Calculations on alpha-Hg2MoO4 with r2SCAN+D4 yield a magnetization M of 0.00 Bohr magnetons per atom.

Calculations on trirutile-type Li2TiF6 with r2SCAN+rVV10 yield a rigidity modulus of 33 GPa and a Young modulus of 85 GPa.

With r²SCAN, we obtain for CaRh2O4 (Pnma) an E_form of -1.66 eV/atom.

With r²SCAN, we obtain for the lithium copper oxide Li3CuO3 (P42/mnm, tetragonal) a density of 3.29 g/cm3, a decomposition energy ΔE_d (compound minus competing phases) of -44 meV per atom and a cohesion energy of 4.08 eV/atom. In experiments on it, the density is 3.17 g/cm³ (Li3AuO3 type, powder).

With r²SCAN, we obtain for a (211) slab of bismuth osmium oxide Bi2Os2O7 (Fd-3m, cubic) a surface energy γ of 0.99 J/m².

Calculations on a Cu interstitial defect in 1T-TiS2 with the study of a defect (r2SCAN+rVV10, against HSE06's band edges) yield a defect formation energy E_f (E_F at midgap, most favorable chemical potentials) of 0.06 eV and a midgap interstitial formation energy E_form relative to the elemental phase of -0.52 eV.

Calculations on a (10-10) slab of InSiS3 (P-31m, trigonal) (slab: large) with the study of adsorption in HSE06 (starting from r2SCAN's structures) yield a HSE06 adsorption energy of H of 0.34 eV.

Calculations on the (24-1) surface of Ba3Si2As4 (C2/c) with r2SCAN+rVV10 yield a surface energy γ of 0.56 J/m².

Calculations on HgGaSbTe (R3m) with the study of doping limits (r2SCAN, against HSE06's band edges) yield an E_C − E_F at the n-type doping limit of -0.39 eV, a lowest Fermi level attainable by p-type doping, referenced to the VBM of 0.17 eV and a lower of the n-type and p-type doping limits of -0.39 eV.

Calculations on AlSnO(BO3) (Pnma, orthorhombic) with HSE yield a calculated E_g of 3.74 eV. Experiment gives it a band gap of 3.73 eV (powder, UV/Vis diffuse reflectance).

With r²SCAN, we obtain for the manganese palladium silicide MnPd5Si (P4/mmm, tetragonal) a density of 9.71 g/cm3, a decomposition energy ΔE_d (compound minus competing phases) of 3 meV per atom, a cohesion energy of 4.60 eV/atom and an electronic density of states at the Fermi level N(E_F) of 0.25 per eV per atom.

Calculations on Ga3Al8BP12 (P1, triclinic) with B3LYP yield a magnetization M of 0.00 Bohr magnetons per atom.

With r2SCAN+U, we obtain for LuCrO3 (Pnma) a magnetization M of 0.00 Bohr magnetons per atom.

With r²SCAN, we obtain for the copper zinc hafnium oxide CuZn15Hf16O48 (P1, triclinic) (remark: the magnetic order is undecided) a magnetization M of 0.01 Bohr magnetons per atom.

With r²SCAN, we obtain for the (212) surface of ZrZnGa2 (P4/mmm) a surface energy γ of 1.47 J/m².

With r2SCAN+rVV10, we obtain for BaMg11Hg (C2/m) a bulk elastic modulus of 37 GPa.

With r²SCAN, we obtain for a (122) slab of lead zirconium oxide PbZrO3 (Amm2, orthorhombic) a surface energy γ of 1.09 J/m².

Calculations on a (101) slab of Ag2In2SeS3 (C2, monoclinic) with RPBE (remark: relaxed again to a volume 9% larger than its try's) yield a DFT-RPBE adsorption energy E_ads of H of 0.22 eV.

Calculations on Sr24ZrGe7O40 (Imm2, orthorhombic) with r2SCANh yield a magnetization M of 0.00 Bohr magnetons per atom.

Calculations on a (10-10) slab of magnesium molybdenum nitride MgMoN2 (P63/mmc, hexagonal) with HSE06, as a correction to r2SCAN (remark: about 0.4 eV more on a face of like energy) yield an IP (HSE06) of 3.07 eV and an electron affinity (EA) from the HSE06 hybrid functional of 1.82 eV.

With r2SCAN+rVV10, we obtain for ZrTiPd (P4/nmm) a density of 7.64 g/cm3, a decomposition energy ΔE_d (compound minus competing phases) of 21 meV per atom, a cohesion energy of 5.56 eV/atom and an electronic density of states at the Fermi level N(E_F) of 0.82 per eV per atom.

Calculations on Ga2SiTe (I-42d, tetragonal) with HSE06+D3 yield a cell volume per atom of 24.9 Å³ per atom.

With r2SCAN+rVV10, we obtain for the molybdenum technetium sulfide Mo7TcS16 (Amm2, orthorhombic) a highest magnetic moment on any atom of 0.42 Bohr magnetons, a magnetization of 0.00 T and an energy gain of the FM state over the most stable alternative spin configuration of -9 meV per magnetic atom.

With r²SCAN, we obtain for the silver copper zirconium telluride AgCuZrTe3 (C2/m, monoclinic) a density of 6.64 g/cm3, a decomposition energy ΔE_d (compound minus competing phases) of 19 meV per atom and a cohesion energy of 3.79 eV/atom.